Computed values

r²SCAN gives Ag_Mn in beta-MnNi (1 out of 16) a substitution energy of 1.1 eV.
MGGAC gives Al₄CaIr₂Rh (space group R-3m) a density of electronic states g(E) within roughly 0.2 eV on either side of the Fermi level of 0.127 states/eV per atom.
GGA-PBEsol predicts that In₅P₄Sb (space group Cm) (remark: without LO-TO splitting) has a highest Γ-point phonon frequency of 325 cm^-1.
PET-OMat-S+D3(BJ) (machine-learned potential) predicts that Al2CS (space group I-42d) has an atomic volume of 15 Å3/atom.
r²SCAN predicts that Hᵢ (q = 0) in O₅Sc₄ (space group I4/m) (36-atom supercell) has a density of electronic states g(E) within roughly 0.4 eV on either side of the Fermi level of 0.292 states/eV per atom.
r²SCAN predicts that Au₈PdZn₆ (space group R-3) has an atomic volume of 17 Å3/atom.
r²SCAN predicts that Sb_Sn in NbNiSn (space group P6₃/mmc) (1 out of 12) has a density of electronic states g(E) within roughly 0.4 eV on either side of the Fermi level of 0.793 states/eV per atom.
BEEF-vdW predicts that the (100) surface plane of CaGe₂PtZn (space group I-4m2) (8.3 Å thin film) has a density of electronic states g(E) within roughly 0.2 eV on either side of the Fermi level of 0.432 states/eV per atom.
GGA-PBEsol predicts that Va_Cr (q = 0) in CrF₆Li₂ (space group P4₂/mnm) (36-atom supercell) has a maximum displacement of a host atom from its unrelaxed position of 0.515 Å.
r²SCAN predicts that the (11-20) surface plane of Ir₃Ru (space group R-3m) (5.4 Å thin film) has a mean NN distance of 2.535 Å, a film thickness (nucleus to nucleus) of 3.727 Å and a shortest interatomic distance d_min of 2.522 Å.
TASK predicts that a sheet of PH4I (space group P4/nmm) (3 layers) has a conduction band minimum below the vacuum level of 2.6 eV.
As measured, bulk LiMgN (alloy, Fm-3m) has a band gap of 3.2 eV (photoacoustic spectroscopy). GW (G0W0 from r²SCAN) predicts that the (110) surface of LiMgN (space group F-43m) (5.3 Å film) has a computed VBM–CBM gap of 2.4 eV.
r²SCAN+D3(BJ) predicts that C₇Hf₄Zr₃ (space group Cm) has a density of electronic states g(E) within roughly 0.4 eV on either side of the Fermi level of 0.133 states/eV per atom.
GGA-PBEsol gives the (110) surface plane of NbNi₂Zn₃ (space group P4/mmm) (8.1 Å thin film) a density of electronic states g(E) within roughly 0.2 eV on either side of the Fermi level of 0.596 states/eV per atom.
PET-OMat-S (machine-learned potential) predicts that Ir₃Sc₂Y (space group P4/mmm) has a lowest zone-centre optic mode frequency (negative when imaginary) of 74.28 cm^-1.
MVS gives a (100) thin film of AgPd₈ (~8 Å thick ({110} of the parent cubic lattice)) a density of electronic states g(E) within roughly 0.2 eV on either side of the Fermi level of 1.799 states/eV per atom.
GGA-PBEsol predicts that Va_Zr (q = 0) in Hf₃PdSb₂Zr₃ (space group P31m) (27-atom supercell) has a density of electronic states g(E) within roughly 0.4 eV on either side of the Fermi level of 0.814 states/eV per atom.
r²SCAN+D4 gives the (311) surface plane of fluorite protactinium(IV) oxide (8.1 Å thin film) a work function φ of 2.9 eV.
DD-r²SCANH predicts that Ba_K (site 1 of 2) in Cs₃K₂RbSb₂ (space group P3m1) (1 out of 8) has a maximum local spin moment of 0.081 Bohr magnetons.
GGA-PBEsol predicts that AgF₆V (space group C2/m) (remark: doubtful) has a hole conductivity effective mass (directional harmonic mean) of 1.580 m0.
HISS predicts that Zr2N2Te (space group P63/mmc) has a computed VBM–CBM gap of 0.0 eV.
r²SCAN predicts that a neutral Si-on-Ge antisite (site 1 of 2) in GeSi5 (space group R3) (48-atom cell, Si-rich) has a formation energy E_f of 0.1 eV.
HSE predicts that Y5Au4Al (space group P4/mmm) (remark: doubtful: it includes the strain energy of another functional's geometry) has a ΔHf of -0.8 eV per atom.
GGA-PBEsol predicts that Co₅GeSi₄ (space group P4/m) has a ΔHf of -0.4 eV per atom.
PET-OMat-S (machine-learned potential) predicts that Va_Al (q = 0) (next to 6 Al and 6 Hf) in Al₂C₂Hf₃V (space group P3m1) (32-atom host supercell, chemical potentials taken from the elemental phases) has a formation energy E_f of 2.7 eV.
GGA-PBEsol predicts that the (11-20) surface of NaSmTe2 (space group R-3m) (9.0 Å film) has a density of electronic states g(E) within roughly 0.2 eV on either side of the Fermi level of 2.469 states/eV per atom, a spin polarisation near the Fermi level of 90.65 % and a maximum local spin moment of 5.506 Bohr magnetons.
GGA-PBEsol gives Au₄Y (space group C2/m) (remark: doubtful: it relaxed to a cell whose proportions differ from the given one's by over 8%) a computed VBM–CBM gap of 0.0 eV.
LAK predicts that Al substituting for B in hR24-WB3 (space group R-3m) (1 in 24) has a density of electronic states g(E) within roughly 0.4 eV on either side of the Fermi level of 0.103 states/eV per atom.
r²SCAN predicts that As substituting for Bi in Na2InBiI6 (space group R3) (1 in 4) has a substitution energy of 1.5 eV.
LDA gives Bi_Sn in Cu₇Sn (space group Fm-3m) (1 out of 4) (remark: doubtful: it includes the strain energy of another functional's geometry) a substitution energy of 1.4 eV.
HSE predicts that a neutral Co-on-Ni antisite in Y2CoNiB2N2 (space group P-4m2) (32-atom cell) has a density of electronic states g(E) within roughly 0.4 eV on either side of the Fermi level of 0.228 states/eV per atom.
HSEsol predicts that the (11-20) surface plane of AsGa₃In₂Sb₄ (space group R3m) (4.4 Å thin film) has a computed lowest direct bandgap of 1.920 eV.